Within PBEsol, ZrIrNiSi2 [I-4m2] (remark: without LO-TO splitting) is found to have an ω_max(Γ) of 544 1/cm.
Ru7Ir [P-6m2] was studied in PET-OMAD-S (machine-learned potential) (remark: without LO-TO splitting), where its ω_max(Γ) equals 256 1/cm.
Within PET-OMAD-S (machine-learned potential), BaZnAsF [P4/nmm] (remark: without LO-TO splitting) is found to have an ω_max(Γ) of 263 1/cm.
CaRh2C2 [Fddd] was studied in PBEsol (remark: without LO-TO splitting), where its ω_max(Γ) equals 761 1/cm.
Within PBEsol, ZrVNb2N4 [P3m1] (remark: without LO-TO splitting) is found to have an ω_max(Γ) of 673 1/cm.
Mo3S5Se [R3] was studied in rVV10 (remark: without LO-TO splitting), where its ω_max(Γ) equals 438 1/cm.
Within MACE-MPA-0 (machine-learned potential), Cr3Co4Zn [R-3m] (remark: without LO-TO splitting) is found to have an ω_max(Γ) of 230 1/cm.
When unstrained GeO2 (rutile-type, P42/mnm) is measured, the highest zone-centre phonon is 873 cm⁻¹ (300 K, micro-Raman spectroscopy). Within B3LYP, rutile germanium oxide (shear strain of +6.75% between the [001] and [110] directions) (remark: without LO-TO splitting) is found to have an ω_max(Γ) of 842 1/cm.
B3N2P [I-4m2] (+0.75% (110) biaxial strain) was studied in PBEsol (remark: without LO-TO splitting), where its ω_max(Γ) equals 1023 1/cm.
Within LDA, KMgBi [P4/nmm] (at 2 GPa) (remark: without LO-TO splitting) is found to have an ω_max(Γ) of 269 1/cm.
Within PBEsol, Pb2PtSeS2 [C2/c] (remark: without LO-TO splitting) is found to have an ω_max(Γ) of 316 1/cm.
Cd4SSeTe2 [P-42m] (+4.5% shear strain between [001] and [100]) was studied in PET-OMAD-S+D3(BJ) (machine-learned potential) (remark: without LO-TO splitting), where its ω_max(Γ) equals 261 1/cm.
MgGa2SiAs4 [I-42m] was studied in r²SCAN (remark: without LO-TO splitting), where its ω_max(Γ) equals 384 1/cm.
InSn2 [Fmmm] was studied in PBEsol (remark: without LO-TO splitting), where its ω_max(Γ) equals 98 1/cm.
Within r²SCAN, BaCuSn3 [I4mm] (-1% biaxial strain in the (100) plane) (remark: without LO-TO splitting) is found to have an ω_max(Γ) of 172 1/cm.
Within r²SCAN, In6SbAs5 [Cm] (remark: without LO-TO splitting) is found to have an ω_max(Γ) of 248 1/cm.